{"compound": "HfTiS2Se2", "space_group": "P-3m1", "system": "+0.5% biaxial strain in the (0001) plane", "method": "r2SCAN+D3(BJ)", "lattice parameter a [Å]": 3.602, "cell parameter along the c axis [Å]": 11.81, "crystallographic density Dx [g/cm^3]": 5.609, "average nearest-neighbor distance [Å]": 2.549, "shortest Hf–neighbor distance in the first coordination shell [Å]": 2.633, "maximum first-shell bond length around hafnium [Å]": 2.633}
{"compound": "Ag3Ni5", "space_group": "Pmm2", "method": "EAM (force field)", "frequency of the lowest Γ-point optical mode (negative values denote imaginary frequencies) [1/cm]": 47.58}
{"compound": "4H-silicon carbide", "method": "DFT-PBEsol", "mean atomic volume [Å3/atom]": 10.3, "experimental value": "SiC (R3m): volume = 10.36 Å³/atom (diffraction)"}
{"compound": "Sn3Te4", "space_group": "R-3m", "system": "-0.75% biaxial strain in the (0001) plane", "method": "DFT (LDA)", "mean atomic volume [Å3/atom]": 30.7}